Task: estimate the B3LYP result for SnTiS$_{2}$Se$_{2}$ [P3m1] (ε$_{biax}$ = +1% in the (0001) plane) (remark: doubtful: the step to a band edge, which was taken from another method's bands, may not hold here).
Answer: calculated direct band gap 1.474 eV

Task: estimate the SevenNet-l3i5 (machine-learned potential) result for Hg$_{5}$Se$_{2}$Te$_{3}$ [R3m] (ε$_{biax}$ = +1% in the (001) plane) (remark: without LO-TO splitting).
Answer: highest phonon wavenumber at q = 0 (without LO–TO splitting) 149 cm-1

Q: What does DFT-PBEsol give for PbSnO$_{3}$ [P4mm] (fixed PbTiO$_{3}$ cell)?
A: The calculated direct band gap is 2.830 eV.
Experimentally, unstrained PbSnO3 (Fd-3m) has a band gap of 2.8 eV (powder, UV-vis diffuse reflectance).

Q: What does SevenNet-l3i5 (machine-learned potential) give for TaVSe$_{2}$ [R$\bar{3}$m] (remark: doubtful: it relaxed to a cell whose proportions differ from the given one's by over 8%)?
A: The atomic volume is 16.7 Å3/atom.

Q: What does LAK give for a two-dimensional (2D) nanosheet of WMo$_{2}$S$_{4}$TeSe (+1.5% in-plane biaxial strain) (remark: doubtful)?
A: The conduction band minimum below the vacuum level is 3.73 eV.

Task: estimate the SevenNet-l3i5 (machine-learned potential) result for Mg4InNbO8 [I-4].
Answer: VRH shear modulus G 28.73 GPa, isotropic Young's modulus in the Voigt–Reuss–Hill (VRH) scheme 77.07 GPa, C$_{11}$ 104.1 GPa, C$_{12}$ 69.56 GPa, C$_{13}$ 69.60 GPa and C$_{33}$ 102.7 GPa

Task: estimate the rVV10 result for Ba$_{3}$MgNb$_{2}$O$_{9}$ [P$\bar{3}$m1].
Answer: calculated energy gap 2.89 eV

Q: What does PET-OMAD-S (machine-learned potential) give for NaAgTe [P4/nmm]?
A: The lowest optical phonon frequency at Γ (imaginary shown as negative) is 27.62 cm-1.